Calculated properties

According to SevenNet-l3i5 (machine-learned potential), Sc4InSiC2 (P-6m2) has a c44 of 57.91 GPa, a Poisson's ratio ν_H in the Hill approximation of 0.261, a longitudinal sound velocity v_l (polycrystalline) of 6.402 km s⁻¹, a transverse sound velocity v_t of the polycrystalline aggregate of 3.640 km s⁻¹ and a θ_D^el of 465.1 K.

At the MACE-MPA-0 (machine-learned potential) level, orthorhombic AlPdPt2 (Fmmm, no. 69) (remark: without LO-TO splitting) shows a highest optical phonon frequency at Γ of 298 1/cm.

According to DFT (LDA), tetragonal FeRh2Zr3 (P4/mmm, no. 123) has a DOS near E_F (about ±0.2 eV) of 0.918 states/eV per atom, a spin polarisation in the vicinity of the Fermi level of 11.99 % and a largest on-site spin moment of 1.004 Bohr magnetons.

At the HSE03 level, tetragonal NiRh4 (I4/m, no. 87) (under 10 GPa pressure) shows a theoretical band-gap energy of 0.00 eV.

According to DFT-r2SCAN, orthorhombic NbPt2 (Immm, no. 71) (+1.6% equibiaxial strain in (001)) has a lattice parameter a of 2.852 Å, a unit-cell parameter b of 4.034 Å, a lattice parameter c of 8.417 Å, a volumetric mass density of 16.57 g/cm^3, a mean nearest-neighbour (NN) spacing of 2.794 Å and a minimum first-shell coordination distance d_min of Nb of 2.818 Å. When NbPt2 (Immm) is measured, a = 2.801, b = 3.951, c = 8.459 Å (diffraction, on the paper's own axes).

At the PET-MAD-S 1.6 (machine-learned potential) level, tetragonal AgAsIn2S2 (I-4m2, no. 119) shows a compression modulus of 54 GPa.

According to DFT-PBEsol, tetragonal Cu2InMg3 (P4/mmm, no. 123) (-0.75% equibiaxial strain in (001)) has a DOS near E_F (about ±0.2 eV) of 0.299 states/eV per atom.

At the DFT-r2SCAN level, Hf2GaO (P63/mmc) shows a DOS near E_F (about ±0.2 eV) of 0.546 states/eV per atom.

At the SCAN level, AlB2-type TaB2 (P6/mmm) (-1.2% biaxial strain in the (10-10) plane) shows a DOS near E_F (about ±0.2 eV) of 0.315 states/eV per atom, a mean magnitude of the group velocity on the Fermi surface of 9.314 10⁵ m/s, an E_strain of 6.101 meV/atom and an average in-plane stress (σ_xx + σ_yy)/2 (tensile > 0) of -8.230 GPa.

According to DFT-PBEsol, rhombohedral Ba2O6PbSn (R3, no. 146) has a transverse sound velocity v_t of the polycrystalline aggregate of 2.155 km s⁻¹ and a θ_D^el of 282.5 K.

According to DFT-PBEsol, tetragonal FeNi4Pt4 (I4/mmm, no. 139) has a V/N of 12.7 A^3/atom.

At the LMBJ level, orthorhombic Al2Se4Sr (Cccm, no. 66) shows a theoretical band-gap energy of 3.96 eV.

At the DFT-r2SCAN level, rhombohedral AlN5Sc2Y2 (R3m, no. 160) shows a lattice parameter a of 3.248 Å, a lattice parameter c of 39.55 Å, a volumetric mass density of 5.029 g/cm^3 and a mean nearest-neighbour (NN) spacing of 2.273 Å.

At the DFT-HSE06 level, hexagonal C3NSc5 (P63mc, no. 186) (strained +1.5% in shear between [0001] and [1-100]) shows a theoretical lowest direct band-gap energy E_dir of 0.662 eV, an E_strain of 0.641 meV/atom and a shear stress of 0.874 GPa.

According to DFT-r2SCAN, TiMoSi2C4 (P3m1) (remark: without LO-TO splitting) has a highest optical phonon frequency at Γ of 773 1/cm.

At the DFT-r2SCAN level, tetragonal CoRuScZr (P4mm, no. 99) (+2.4% equibiaxial strain in (100)) (remark: without LO-TO splitting) shows a highest optical phonon frequency at Γ of 287 1/cm.

According to PET-OMAD-S+D3(BJ) (machine-learned potential), Ca2MgSbBi (Cmc21) has a V/N of 27.6 A^3/atom.

According to DFT-r2SCAN, SnZnO2 (P63mc) has a conduction-band effective mass of 0.45 m0.

At the AM05 level, rhombohedral Pb5Sn3 (R3m, no. 160) shows a DOS near E_F (about ±0.2 eV) of 0.208 states/eV per atom.

At the DFT-r2SCAN level, ScLa (P-3m1) shows an in-plane ρ_0 × λ (⊥ c) of 12.79 10⁻¹⁶ Ω m² and a c-axis resistivity–mean free path product of 17.76 10⁻¹⁶ Ω m².

At the PET-MAD-S 1.6 (machine-learned potential) level, orthorhombic GeO4Si (Cmmm, no. 65) shows a lattice thermal conductivity at 300 K, averaged over x, y and z of 49.98 W/mK and a direction-averaged lattice contribution to the thermal conductivity at 300 K with every element isotopically pure of 52.37 W/mK.

According to SevenNet-l3i5 (machine-learned potential), tetragonal BPd (I4/mmm, no. 139) has a V/N of 13.2 A^3/atom.

According to DFT-r2SCAN, orthorhombic Ir5Ru (Cmmm, no. 65) has a lattice parameter a of 3.832 Å, a unit-cell parameter b of 11.50 Å, a lattice parameter c of 3.833 Å, a volumetric mass density of 20.88 g/cm^3, a mean nearest-neighbour (NN) spacing of 2.696 Å and a minimum first-shell coordination distance d_min of Ru of 2.691 Å.

At the HSE12 level, monoclinic Pb4S2Se3Sn2Te (C2, no. 5) (remark: doubtful: the cell and its end members may not have kept one structure) shows a mixing energy relative to Pb2SnSSe2 and Pb2SnSTe2 in the Imm2 structure of 6.435 meV/atom.